Calculated properties

Q: What does r2SCAN give for Ta2PtPd (space group Cmmm) (+1% biaxial strain parallel to (001))?
A: The lattice parameter a is 5.670 Å, the lattice constant b is 8.277 Å, the c lattice constant is 2.781 Å, the D_calc is 16.88 g/cm3, the mean distance to the closest neighbouring atom is 2.781 Å and the d_min(Pt–first shell) is 2.781 Å.

Task: estimate the r2SCAN result for orthorhombic zirconium molybdate (uniaxial [001] strain of -2%).
Answer: lattice parameter a 5.924 Å, lattice constant b 7.414 Å, c lattice constant 9.010 Å, D_calc 3.450 g/cm3, mean distance to the closest neighbouring atom 1.780 Å and d_min(Mo–first shell) 1.693 Å
Experimentally, ZrMo2O8 (Pmn21) has a = 5.879, b = 7.329, c = 9.13 Å (295 K, powder X-ray diffraction, on the paper's own axes). Experimentally, unstrained ZrMo2O8 (monoclinic, C2/c) has a density of 4.771 g/cm³ (powder, X-ray density, X-ray diffraction).

Task: estimate the HSE06+D3 result for Ca2Al2Se5 (space group P-3m1) (+1.5% biaxial strain parallel to (0001)).
Answer: lattice parameter a 4.066 Å, c lattice constant 16.64 Å, D_calc 3.686 g/cm3, mean distance to the closest neighbouring atom 2.537 Å, d_min(Ca–first shell) 2.861 Å and maximum distance from Ca to its first-shell neighbors 2.929 Å

Q: What does r2SCAN give for chalcopyrite magnesium silicon nitride (+1% biaxial strain parallel to (001))?
A: The lattice parameter a is 4.633 Å, the c lattice constant is 7.890 Å, the D_calc is 3.153 g/cm3, the mean distance to the closest neighbouring atom is 1.839 Å, the d_min(Si–first shell) is 1.751 Å and the maximum distance from Si to its first-shell neighbors is 1.751 Å.
In the lab, unstrained MgSiN2 (Pna21) shows a density of 3.12 g/cm³ (X-ray density, X-ray powder diffraction).

Q: What does r2SCAN give for Si5C (space group Imm2)?
A: The lattice parameter a is 3.556 Å, the lattice constant b is 10.82 Å, the c lattice constant is 5.096 Å, the D_calc is 2.582 g/cm3, the mean distance to the closest neighbouring atom is 2.063 Å and the mean nearest-neighbour distance of Si is 2.094 Å.

Task: estimate the r2SCAN result for rhombohedral barium titanate (space group R3m) (at 5 gigapascals).
Answer: lattice parameter a 5.612 Å, c lattice constant 6.882 Å, D_calc 6.188 g/cm3, mean distance to the closest neighbouring atom 2.085 Å, d_min(Ti–first shell) 1.913 Å and volume change -3.687 %
In experiments on BaTiO3 (R3m) at ambient pressure, a = 5.657, c = 6.957 Å (diffraction). In experiments on BaTiO3 (phase not stated) at ambient pressure, the density is 5.9 g/cm³ (described as isotropic).

Task: estimate the HSE06+D3 result for BiNO2F6 (space group Cmmm) (at 1.5 GPa) (remark: doubtful: two programs disagree under rVV10).
Answer: lattice parameter a 6.922 Å and volume change -7.833 %

Q: What does r2SCAN give for V3C (space group Cmcm)?
A: The lattice parameter a is 2.979 Å, the lattice constant b is 8.471 Å, the c lattice constant is 6.799 Å, the D_calc is 6.382 g/cm3 and the mean distance to the closest neighbouring atom is 2.182 Å.

Task: estimate the r2SCAN result for KTlTeSe4 (space group Cm) (+0.8% biaxial strain parallel to (001)).
Answer: lattice parameter a 10.76 Å, lattice constant b 8.595 Å, c lattice constant 5.177 Å, D_calc 5.286 g/cm3, mean distance to the closest neighbouring atom 2.726 Å and d_min(Tl–first shell) 3.307 Å

Q: What does r2SCAN give for Sc3NiCu2 (space group Cmmm)?
A: The lattice parameter a is 4.542 Å, the lattice constant b is 13.57 Å, the c lattice constant is 3.209 Å, the D_calc is 5.384 g/cm3, the mean distance to the closest neighbouring atom is 2.748 Å and the d_min(Ni–first shell) is 2.726 Å.

Task: estimate the r2SCAN result for AuCoO2 (space group R-3m).
Answer: lattice parameter a 2.883 Å, c lattice constant 18.25 Å, D_calc 10.91 g/cm3, mean distance to the closest neighbouring atom 1.960 Å and average nearest-neighbor distance around Co (CN = 6) 1.915 Å

Q: What does r2SCAN give for Al3As2Sb (space group I-4m2) (-3% biaxial strain parallel to (001))?
A: The lattice parameter a is 4.012 Å, the c lattice constant is 18.00 Å, the D_calc is 4.040 g/cm3, the mean distance to the closest neighbouring atom is 2.482 Å, the d_min(Al–first shell) is 2.458 Å and the maximum distance from Al to its first-shell neighbors is 2.603 Å.